DFT results

AM05 gives zinc-blende MnSe (remark: not the ground state; without LO-TO splitting) a highest optical phonon frequency at Γ of 204 cm-1.
As measured, unstrained SrTiO3 (Pm-3m) has a volume of 11.91 Å³/atom (diffraction). MACE-MPA-0 (machine-learned potential) gives orthorhombic SrTiO3 (Amm2) (+2% biaxial strain in the (010) plane) a mean atomic volume of 12.7 Å³ per atom.
SevenNet-l3i5 (machine-learned potential) gives tetragonal Th2Al (I4/mcm) a mean atomic volume of 28.2 Å³ per atom.
r²SCAN gives orthorhombic HfTi2VSi4 (Pmm2) (at 8 GPa) a lattice constant a of 3.537 Å, a lattice parameter b of 7.302 Å, a c of 4.446 Å, a crystal density of 6.327 g cm⁻³, a nearest-neighbor distance averaged over all atoms of 2.531 Å and a shortest bond length from Ti to its first coordination sphere of 2.483 Å.
LDA gives ReSeO6 (P6/mmm) (at 1.5 GPa) a ΔV/V0 of -1.160 %.
PBEsol predicts that rhombohedral NaYO2 (R-3m) has a formation energy from the elements of -2.87 eV/atom.
WC predicts that orthorhombic RuNbO4 (Cmmm) (at 5 GPa) has a net magnetization of 0.08 μ_B/atom.
HSE06@PBE predicts that tetragonal ordered Ba2Hf1.5Zr0.5O5S (P4mm) (+2% biaxial strain in the (001) plane) has a computed direct gap Eg,dir of 3.476 eV.
PET-OMAD-S (machine-learned potential) predicts that monoclinic Ag2CuSn (P21/m) (remark: without LO-TO splitting) has a highest optical phonon frequency at Γ of 182 cm-1.
PBEsol gives hexagonal PbGe3 (P63mc) a crystal density of 6.552 g cm⁻³, a nearest-neighbor distance averaged over all atoms of 2.538 Å, a lattice constant a of 4.208 Å, a c of 14.05 Å and a Pb-site bond length averaged over the 4 nearest neighbours of 2.675 Å.
LDA gives orthorhombic ordered Hf0.125Ti0.875Si (Pmmm) a computed band gap Eg of 0.00 eV.
Experiment gives unstrained Sr2Cu3O4Br2 (I4/mmm) a = 5.489, c = 13.306 Å (diffraction). PBEsol gives tetragonal Sr2Cu3O4Br2 (I4/mmm) (-0.5% uniaxial strain along [001]) a lattice constant a of 5.451 Å, a c of 13.29 Å, a crystal density of 4.957 g cm⁻³, a nearest-neighbor distance averaged over all atoms of 2.272 Å, a shortest bond length from Sr to its first coordination sphere of 2.600 Å and a d_max from Sr to its first coordination shell of 2.600 Å.
PBE predicts that Pt8Ge3Si5 (Pm) (-1% biaxial strain in the (001) plane) has a d_max from Si to its first coordination shell of 2.929 Å and a strain perpendicular to the (001) plane of 1.082 %.
optB88-vdW predicts that tetragonal GaBAs2 (P-4m2) (remark: without LO-TO splitting) has a highest optical phonon frequency at Γ of 586 cm-1.
r²SCAN gives Ge3Si3N8 (Imm2) (+2% biaxial strain in the (001) plane) a computed direct gap Eg,dir of 2.562 eV.
PBE predicts that Ti2GaSeS2 (C2) (-1.2% uniaxial strain along [010]) has a DOS near EF (about ±0.2 eV) of 0.739 states/eV per atom, an energy relative to the unstrained structure of 0.530 meV atom⁻¹ and a σ_uniaxial (tensile > 0) of -0.851 GPa.
As measured, MoSSe (Janus 2H-type monolayer, P3m1) has a highest zone-centre phonon of 441 cm⁻¹ (monolayer, 298 K, Raman). PBE+D3(BJ) gives 3R-MoSSe (R3m) (-2% biaxial strain in the (0001) plane) (remark: without LO-TO splitting) a highest optical phonon frequency at Γ of 445 cm-1.
PBE gives rhombohedral CdHgAsI (R3m) (+2.25% biaxial strain in the (11-20) plane) (remark: doubtful) a d_max from I to its first coordination shell of 3.416 Å.
SevenNet-0 (machine-learned potential) predicts that tetragonal Sr2ZrRuO6 (I4/m) (+1.2% uniaxial strain along [100]) has a mean atomic volume of 13.5 Å³ per atom.
PBEsol gives α-Bi (remark: doubtful) a DOS near EF (about ±0.4 eV) of 0.171 states/eV per atom.
r²SCAN predicts that trigonal Ga4Al2N3As3 (P3m1) (-2% biaxial strain in the (0001) plane) has a DOS near EF (about ±0.4 eV) of 0.074 states/eV per atom, an energy relative to the unstrained structure of 8.317 meV atom⁻¹ and an average of the two in-plane principal stresses (tension taken as positive) of -4.153 GPa.
PBE gives tetragonal TeSe2 (P43212) (-1% biaxial strain in the (110) plane) an average electron effective mass of 0.22 m₀.
r²SCAN gives CoNiSi4 (Fd-3m) a mean atomic volume of 12.6 Å³ per atom.
PBEsol gives trigonal Si4Ge2CSn (P3m1) (P3m1 order with 8% unlike pairs) a mean atomic volume of 19.6 Å³ per atom.